First-principles data

We ran r²SCANh on Zn4Si2O7(OH)2·H2O [Imm2] and found that its calculated energy band gap is 4.85 eV.
We ran HSE06 on scheelite-type calcium molybdate (remark: the highest polar mode's) and found that its ωTO(Γ) is 815 cm^-1.
We ran B3LYP on rock-salt RbF [Fm-3m] and found that its calculated smallest direct band-gap energy Eg,dir is 7.74 eV. When it is measured, the band gap is 10.3 eV.
We ran B3LYP on rutile manganese(II) fluoride [P4₂/mnm] and found that its polycrystalline shear modulus G is 30.7 GPa, its aggregate Young's modulus is 82.4 GPa, its isotropic Poisson's ratio is 0.344, its elastic tensor component C11 is 103 GPa, its elastic tensor component C12 is 79.1 GPa and its elastic tensor component C13 is 69.5 GPa. Experiment gives it a shear modulus of 31.65 GPa (rutile, 300 K, Hill average of single-crystal constants, pulse ultrasonic), a Poisson's ratio of 0.343 (rutile, 298 K, Hill average from single-crystal elastic constants, resonance), a C11 of 102.4 GPa (rutile, single crystal, 300 K, ultrasonic velocity), a C12 of 78 GPa (rutile, single crystal, resonance frequency) and a C13 of 70.7 GPa (rutile, single crystal, 300 K, ultrasonic velocity).
When CsCl-type PdIn is calculated with rVV10, the E_f is -0.45 eV atom⁻¹. As measured, it has a formation enthalpy of -122.8 kJ/mol, or -0.6364 eV/atom (powder, 320 K, liquid-tin solution calorimetry).
We ran HISS on Ba₃Bi₂TeO₉ [P3̄c1] (on the r2SCAN structure) and found that its calculated smallest direct band-gap energy Eg,dir is 3.68 eV.
We ran LDA on TbPO4 [I41/amd] (remark: of the electrons alone, at long wavelengths) and found that its refractive index is 1.84 and its optical birefringence is 0.104. As measured, TbPO4 (I41/amd) has a refractive index of 1.866 (at 589 nm, along c).
We ran r2SCAN on L12 NbRh₃ and found that its cell parameter a is 3.866 Å. In experiments on it, a = 3.865 Å (L1_2).
When NaYbS₂ [R3̄m] is calculated with optB86b-vdW (remark: in its own antiferromagnetic order), the net spin moment is 0.00 μ_B/atom. In experiments on it, the saturation moment per atom is 0.4 μB (in a saturating field, in the basal plane, high-field magnetization).
We ran rev-vdW-DF2 on α-chromia and found that its E_f is -2.13 eV atom⁻¹. Experimentally, it has a formation enthalpy of -1139.7 kJ/mol (298 K).
We ran vdW-DF2 on Pd2HfIn [Fm-3m] and found that its cell parameter a is 6.769 Å. In the lab, Pd2HfIn (Fm-3m) shows a = 6.53 Å (L2_1 Heusler, polycrystal, powder XRD).
When La₄InSbS₉ [P4₁2₁2] (on the r2SCAN structure) is calculated with r²SCAN0, the calculated smallest direct band-gap energy Eg,dir is 4.15 eV. As measured, it has an optical gap of 2.07 eV.
When ZrSiO4 [I41/amd] is calculated with r²SCAN0, the calculated smallest direct band-gap energy Eg,dir is 8.02 eV.
When RbPb2Cl5 [P21/c] (on the r2SCAN+rVV10 structure) is calculated with an optimally tuned hybrid with spin-orbit coupling, the calculated smallest direct band-gap energy Eg,dir is 5.26 eV. Experiment gives it a band gap of 4.83 eV (monoclinic).
We ran revPBE+D3 on L12 uranium trialuminide and found that its spin moment at the U site is 1.96 μB.
We ran SCAN on Cs₃Nb₂AsSe₁₁ [Cc] and found that its cell parameter a is 15.357 Å, its b-axis length is 14.089 Å, its cell parameter along the c axis is 10.307 Å and its β angle is 97.48 °.